Simulation summary

Calculations on LiPbH3 (Pm-3m) with HSE06 yield a computed band gap of 0.09 eV.

With r²SCAN, we obtain for Fe3Rh5 (P4/mmm) a computed band gap of 0.00 eV.

With r²SCAN+rVV10, we obtain for GdPtCu2Zn2 (Imm2) a computed band gap of 0.00 eV.

With PBE0, we obtain for KPF6 (F-43m) a computed band gap of 10.58 eV.

Calculations on InIr3S6 (R3) with HSE06 yield a computed band gap of 1.92 eV.

With r²SCAN, we obtain for KSiB2 (I4/mmm) a computed band gap of 0.73 eV.

With HSE06, we obtain for Li3H(NH2)2 (C2) a computed band gap of 5.64 eV.

Calculations on LuCu5S4 (C2/m) with r²SCAN yield a computed band gap of 1.27 eV.

Calculations on LiMgPdSb (F-43m) with HSE06 yield a computed band gap of 0.00 eV.

Measurements on LiBr (Fm-3m) find a band gap of 7.6 eV. Calculations on LiBr (P6_3/mmc) with HSE06 yield a computed band gap of 6.18 eV.

Calculations on Co9NiH2 (P4/m) with r²SCAN yield a computed band gap of 0.00 eV.

With r²SCAN+rVV10, we obtain for ZnMn3Te4 (I-42m) a computed band gap of 1.72 eV.

With r²SCAN, we obtain for Na2PdH6 (Fm-3m) a computed band gap of 3.24 eV.

Calculations on Cs2HfF6 (P-62m) with HSEsol yield a computed band gap of 8.62 eV.

When SrSb2O6 (P-31m) is measured, the band gap is 5.0 eV (powder, optical). With HSE06, we obtain for rosiaite-type SrSb2O6 a computed band gap of 4.83 eV.

With PBE, we obtain for Nb7B6C3 (Cmmm) a computed band gap of 0.00 eV.

Calculations on Cs2TlF5 (C2/m) with HSE06 yield a computed band gap of 5.05 eV.

In experiments on BaCeO3 (Pnma), the optical gap is 4.1 eV (at an unstated temperature, by optical absorption spectroscopy). Calculations on BaCeO3 (Pnma) with PBE yield a computed band gap of 2.20 eV.

With PBE, we obtain for Fe3Co8Ga (Immm) a computed band gap of 0.00 eV.

With GW (G₀W₀@HSE06), we obtain for cubic perovskite CsHgCl3 (start: HSE06) a computed band gap of 1.39 eV.

With DD-r²SCANH, we obtain for chalcopyrite BeSiN2 a computed band gap of 5.91 eV.

With HSE06, we obtain for KCeAuS3 (Cmcm) a computed band gap of 1.79 eV.

With r²SCAN0, we obtain for KBF4 (Cmcm) a computed band gap of 11.45 eV.

With r²SCAN+rVV10, we obtain for CoTaTe (R-3m) a computed band gap of 0.19 eV.

With r²SCAN, we obtain for La3CuZn2Sn3 (P-62m) a computed band gap of 0.00 eV.

With G0W0 with spin-orbit coupling, we obtain for K2Li4Te3 (I4/mmm) a computed band gap of 4.15 eV.

With HSE06, we obtain for Li2SrGe (Pmmn) a computed band gap of 0.00 eV.

In the lab, UAs2 (P4/nmm) shows a band gap of 0 eV (a metal, no gap). Calculations on UAs2 (Cmmm) with HSE06 yield a computed band gap of 0.00 eV.

When TiS3 (P21/m) is measured, the band gap is 1.3 eV. Calculations on TiS3 (P21/m) with HSE06 yield a computed band gap of 1.08 eV.

Calculations on SrMg2N2 (P-3m1) with HSE06 yield a computed band gap of 2.91 eV.

With DD-RSH-CAM with spin-orbit coupling, we obtain for BaCd(N3)4 (I-42m) a computed band gap of 7.55 eV.

Calculations on LaAc3Fe4O12 (Pm) with r²SCAN+U yield a computed band gap of 2.73 eV.